orthorhombic NiCoB2 (#31) | PET-OMat-S (machine-learned potential) | bulk modulus K 277 GPa
cubic Y3TlZnP4 (#215) | PET-OMAD-S (machine-learned potential) (remark: without LO-TO splitting) | top zone-centre optical mode 299 1/cm
trigonal Ga7AlP8 (#156), -3% (0001) biaxial strain, out-of-plane dimension fixed | DFT (PBE) | calculated minimum direct band gap 1.968 eV
cubic SrCaSn2O6 (#225) | DFT (PBEsol) (remark: doubtful) | hole effective mass (harmonic mean over directions) 0.983 m_0
BiSb3SeTe5 (Cm) | r²SCAN+rVV10 (remark: doubtful: it includes the strain energy of another functional's geometry) | formation energy per atom -0.20 eV/atom
Cd3ZnSSe3 (Pm) | DFT (PBEsol) | calculated minimum direct band gap 0.529 eV
monoclinic HfTi3O8 (#6), +1% biaxial strain parallel to (001) | HSEsol | calculated energy gap 4.36 eV
rhombohedral KLaO2 (#166), +3.6% biaxial strain parallel to (10-10) | PET-OMat-S+D3(BJ) (machine-learned potential) | average volume per atom 19.4 A^3/atom [experiment: unstrained KLaO2 (R-3m): volume = 18.49 Å³/atom (diffraction)]
Zn4NSbBr2 (I-4m2) | DFT (PBEsol) | electronic density of states near the Fermi level (within about 0.2 eV) 0.271 states/eV per atom
orthorhombic RbPbIClBr (#47), keeping the CsPbIClBr lattice | DFT (PBEsol) | average nearest-neighbor distance ⟨dNN⟩ 3.157 Å | avg. NN distance at the Rb site (12 neighbors) 4.202 Å
hexagonal Zr2Fe3Ge (#194), uniaxial strain ∥ [0001]: +3% | LAK | total magnetic moment per atom 0.78 μB per atom
monoclinic CoPd3GeSi3 (#6), +1% biaxial strain parallel to (001) | DFT-LDA | average volume per atom 14.0 A^3/atom
triclinic La4MnFe3O12 (#2) | PBE+U | calculated Eg sampled on the k-grid (possibly larger than the full-zone gap, set to 0 when less than 0.1 eV) 0.78 eV
Ni3Al4 (C2/m) | MEAM (force field) (remark: doubtful: it relaxed to a cell whose proportions differ from the given one's by over 8%) | average volume per atom 14.0 A^3/atom
tetragonal Fe13Ni3 (#123) | WC | electronic density of states near the Fermi level (within about 0.4 eV) 1.034 states/eV per atom | spin polarization near EF -31.77 % | largest single-site spin moment (m_max) 2.624 Bohr magnetons
orthorhombic MgSiAs2O8 (#38), keeping the MgSiP2O8 lattice | DFT (r2SCAN) | calculated minimum direct band gap 3.485 eV